{"compound": "rhombohedral LaBr₃", "space_group": "R3̄", "method": "rVV10", "calculated smallest valence-to-conduction band gap at the same k-point [eV]": 3.597, "measured": "LaBr3 (P63/m): band gap 5.9 eV"}
{"compound": "TlPbBr3", "space_group": "Pm-3m", "method": "hybrid DFT (HSE06)", "calculated smallest valence-to-conduction band gap at the same k-point [eV]": 2.248, "energy relative to the Pnma phase [meV per atom]": 85.95}
{"compound": "tetragonal HfGeO₄", "space_group": "I4̄m2", "method": "DSH", "calculated smallest valence-to-conduction band gap at the same k-point [eV]": 6.518}
{"compound": "hexagonal RbYbSe₂", "space_group": "P6₃/mmc", "system": "in the KYbSe₂ lattice", "method": "ωB97X", "remark": "4f levels left out", "calculated smallest valence-to-conduction band gap at the same k-point [eV]": 8.195}